Simulation summary

DFT (PBE) predicts that NbMoN2 in P63/mmc (+0.8% uniaxial strain along [0001]) has a length of lattice vector a of 2.884 angstrom, a c-axis length of 11.67 angstrom, a ρ$_{calc}$ of 8.566 g cm⁻³, a ⟨d$_{NN}$⟩ of 2.186 angstrom, a shortest Mo–neighbor distance in the first coordination shell of 2.157 angstrom and a maximum first-shell Mo–neighbour separation r$_{max}$ of 2.157 angstrom.
Measurements on Cu2KNbSe4 (Ama2) find a = 7.645, b = 18.791, c = 5.663 Å (single crystal, 106 K, single-crystal X-ray diffraction, on the paper's own axes). DFT (PBE) predicts that Cu$_{2}$KNbSe$_{4}$ in Ama2 has a length of lattice vector a of 7.806 angstrom, a unit-cell edge length b of 19.23 angstrom, a c-axis length of 5.720 angstrom, a ρ$_{calc}$ of 4.447 g cm⁻³, a ⟨d$_{NN}$⟩ of 2.568 angstrom and a shortest Cu–neighbor distance in the first coordination shell of 2.447 angstrom.
DFT (PBEsol) predicts that AuNPTl in R3m (at 3 gigapascals) has a length of lattice vector a of 3.551 angstrom, a c-axis length of 20.48 angstrom, a ρ$_{calc}$ of 9.942 g cm⁻³, a ⟨d$_{NN}$⟩ of 2.207 angstrom and an avg. NN distance at the Au site (4 neighbors) of 2.190 angstrom.
PBE+U gives GdGeNi in Pnma a length of lattice vector a of 7.051 angstrom, a unit-cell edge length b of 4.277 angstrom and a c-axis length of 7.303 angstrom.
In experiments on unstrained AgORb (I4/mmm), a = 10.025, c = 5.67 Å (diffraction). DFT (r2SCAN) predicts that AgORb in I4/mmm (-1% biaxial strain parallel to (001)) has a length of lattice vector a of 9.936 angstrom, a c-axis length of 5.838 angstrom, a ρ$_{calc}$ of 4.825 g cm⁻³, a ⟨d$_{NN}$⟩ of 2.295 angstrom, a shortest O–neighbor distance in the first coordination shell of 2.046 angstrom and a maximum first-shell O–neighbour separation r$_{max}$ of 2.046 angstrom.
DFT (PBEsol) gives O$_{5}$SbTa in P2/m (+1.2% biaxial strain parallel to (001)) a length of lattice vector a of 6.333 angstrom, a unit-cell edge length b of 3.823 angstrom, a c-axis length of 7.234 angstrom, a ρ$_{calc}$ of 7.269 g cm⁻³, a ⟨d$_{NN}$⟩ of 1.956 angstrom and a shortest Sb–neighbor distance in the first coordination shell of 1.931 angstrom.
DFT (PBE) predicts that RuCo3Si8 in Cmmm (at 10 GPa) has a length of lattice vector a of 7.495 angstrom, a unit-cell edge length b of 10.93 angstrom, a c-axis length of 3.731 angstrom, a ρ$_{calc}$ of 5.459 g cm⁻³, a ⟨d$_{NN}$⟩ of 2.285 angstrom and a shortest Co–neighbor distance in the first coordination shell of 2.246 angstrom.
DFT (PBEsol) gives AuMn$_{2}$NiSb$_{2}$ in R3m (at 8 gigapascals) a length of lattice vector a of 4.183 angstrom, a c-axis length of 20.94 angstrom, a ρ$_{calc}$ of 9.563 g cm⁻³, a ⟨d$_{NN}$⟩ of 2.494 angstrom, a shortest Mn–neighbor distance in the first coordination shell of 2.419 angstrom and a maximum first-shell Mn–neighbour separation r$_{max}$ of 2.915 angstrom.
PBE+D3(BJ) predicts that S$_{7}$SeVW$_{3}$ in P3m1 (+2% biaxial strain parallel to (0001)) has a length of lattice vector a of 3.230 angstrom, a c-axis length of 23.92 angstrom, a ρ$_{calc}$ of 6.957 g cm⁻³, a ⟨d$_{NN}$⟩ of 2.416 angstrom, a shortest Se–neighbor distance in the first coordination shell of 2.536 angstrom and a maximum first-shell Se–neighbour separation r$_{max}$ of 2.536 angstrom.
DFT (PBEsol) predicts that CdZnO2 in P3m1 has a length of lattice vector a of 3.374 angstrom, a c-axis length of 5.632 angstrom, a ρ$_{calc}$ of 6.275 g cm⁻³ and a ⟨d$_{NN}$⟩ of 2.016 angstrom.
PBE+D3(BJ) gives MoSe$_{4}$Ta in P-6m2 (+2% biaxial strain parallel to (0001)) a length of lattice vector a of 3.430 angstrom, a c-axis length of 12.25 angstrom, a ρ$_{calc}$ of 7.887 g cm⁻³, a ⟨d$_{NN}$⟩ of 2.575 angstrom, a shortest Ta–neighbor distance in the first coordination shell of 2.593 angstrom and a maximum first-shell Ta–neighbour separation r$_{max}$ of 2.593 angstrom.
DFT (PBEsol) gives Ca3MnReSe7 in I4mm a length of lattice vector a of 4.306 angstrom, a c-axis length of 31.23 angstrom, a ρ$_{calc}$ of 5.244 g cm⁻³ and a ⟨d$_{NN}$⟩ of 2.582 angstrom.
Experimentally, unstrained BaMnO3 (β, hexagonal, P63/mmc) has a density of 6.11 g/cm³ (X-ray density). DFT (r2SCAN) gives BaMnO$_{3}$ in R3m (+4.5% biaxial strain parallel to (0001)) a length of lattice vector a of 5.921 angstrom, a c-axis length of 20.58 angstrom, a ρ$_{calc}$ of 5.746 g cm⁻³, a ⟨d$_{NN}$⟩ of 2.119 angstrom, a shortest Ba–neighbor distance in the first coordination shell of 2.910 angstrom and a maximum first-shell Ba–neighbour separation r$_{max}$ of 3.012 angstrom.
DFT (r2SCAN) predicts that Ba2SrTi3O9 in Cmmm has a length of lattice vector a of 5.618 angstrom, a unit-cell edge length b of 16.84 angstrom, a c-axis length of 3.969 angstrom, a ρ$_{calc}$ of 5.749 g cm⁻³, a ⟨d$_{NN}$⟩ of 2.142 angstrom and a shortest Sr–neighbor distance in the first coordination shell of 2.752 angstrom.
PBE+U predicts that O$_{8}$P$_{2}$PbV in C2/c has a length of lattice vector a of 16.85 angstrom, a unit-cell edge length b of 5.224 angstrom, a c-axis length of 8.240 angstrom and a β angle of the conventional unit cell of 115.6 degrees.
DFT (PBE) predicts that NiPdPt$_{2}$Si$_{4}$ in Pm (+1.2% biaxial strain parallel to (100)) has a length of lattice vector a of 5.441 angstrom, a unit-cell edge length b of 3.586 angstrom, a c-axis length of 6.043 angstrom, a ρ$_{calc}$ of 9.402 g cm⁻³, a ⟨d$_{NN}$⟩ of 2.404 angstrom and a shortest Si–neighbor distance in the first coordination shell of 2.367 angstrom.
As measured, unstrained BN (hexagonal, P63/mmc) has a density of 2.25 g/cm³ (theoretical). As measured, unstrained BN (hexagonal, graphite-type, P63/mmc) has a = 2.504 Å. rev-vdW-DF2 gives h-BN (-1.5% biaxial strain parallel to (0001)) a length of lattice vector a of 2.475 angstrom, a c-axis length of 6.548 angstrom, a ρ$_{calc}$ of 2.373 g cm⁻³, a ⟨d$_{NN}$⟩ of 1.429 angstrom, a shortest B–neighbor distance in the first coordination shell of 1.429 angstrom and a maximum first-shell B–neighbour separation r$_{max}$ of 1.429 angstrom.
DFT (PBEsol) gives Ge$_{3}$Si$_{2}$Sn in C222 a length of lattice vector a of 5.729 angstrom, a unit-cell edge length b of 17.17 angstrom, a c-axis length of 5.742 angstrom, a ρ$_{calc}$ of 4.617 g cm⁻³ and a ⟨d$_{NN}$⟩ of 2.451 angstrom.
DFT (PBE) predicts that WMoO6 in Pmm2 (at 5 GPa) has a length of lattice vector a of 3.768 angstrom, a unit-cell edge length b of 7.490 angstrom, a c-axis length of 3.938 angstrom, a ρ$_{calc}$ of 5.614 g cm⁻³, a ⟨d$_{NN}$⟩ of 1.820 angstrom and a shortest W–neighbor distance in the first coordination shell of 1.772 angstrom.
In experiments on unstrained Pd4Se (P-421c), the density is 10.74 g/cm³ (pycnometry). In experiments on unstrained Pd4Se (tetragonal, P-421c), a = 5.232, c = 5.647 Å. DFT (r2SCAN) predicts that Pd$_{4}$Se in P-42$_{1}$c (+0.5% axial strain in the [001] direction) has a length of lattice vector a of 5.267 angstrom, a c-axis length of 5.725 angstrom, a ρ$_{calc}$ of 10.55 g cm⁻³, a ⟨d$_{NN}$⟩ of 2.469 angstrom, a shortest Pd–neighbor distance in the first coordination shell of 2.469 angstrom and a maximum first-shell Pd–neighbour separation r$_{max}$ of 3.132 angstrom.
DFT (r2SCAN) gives BaHf$_{2}$O$_{6}$Pb in P4/mmm (-2.4% biaxial strain parallel to (001)) a length of lattice vector a of 5.734 angstrom, a c-axis length of 4.213 angstrom, a ρ$_{calc}$ of 9.560 g cm⁻³, a ⟨d$_{NN}$⟩ of 2.211 angstrom, a shortest Ba–neighbor distance in the first coordination shell of 2.867 angstrom and a maximum first-shell Ba–neighbour separation r$_{max}$ of 2.923 angstrom.
DFT (r2SCAN) predicts that ordered W$_{0.5}$Mo$_{0.5}$Ge$_{0.25}$Si$_{1.75}$ in P4mm (+1.2% biaxial strain parallel to (001)) has a length of lattice vector a of 3.262 angstrom, a c-axis length of 15.66 angstrom, a ρ$_{calc}$ of 8.260 g cm⁻³, a ⟨d$_{NN}$⟩ of 2.579 angstrom, a shortest Ge–neighbor distance in the first coordination shell of 2.622 angstrom and a maximum first-shell Ge–neighbour separation r$_{max}$ of 2.701 angstrom.
DFT (PBEsol) predicts that AuBi$_{3}$ in P4/mmm (at 3 gigapascals) has a length of lattice vector a of 3.098 angstrom, a c-axis length of 11.97 angstrom, a ρ$_{calc}$ of 11.91 g cm⁻³, a ⟨d$_{NN}$⟩ of 2.830 angstrom, a shortest Bi–neighbor distance in the first coordination shell of 2.740 angstrom and a maximum first-shell Bi–neighbour separation r$_{max}$ of 3.244 angstrom.
Experiment gives unstrained WO2 (P21/c) a density of 11.05 g/cm³. DFT (PBEsol) gives rutile WO2 in P42/mnm (-0.8% biaxial strain in the (001) plane) a length of lattice vector a of 4.925 angstrom, a c-axis length of 2.694 angstrom, a ρ$_{calc}$ of 10.97 g cm⁻³, a ⟨d$_{NN}$⟩ of 1.957 angstrom, a shortest O–neighbor distance in the first coordination shell of 1.957 angstrom and a maximum first-shell O–neighbour separation r$_{max}$ of 2.035 angstrom.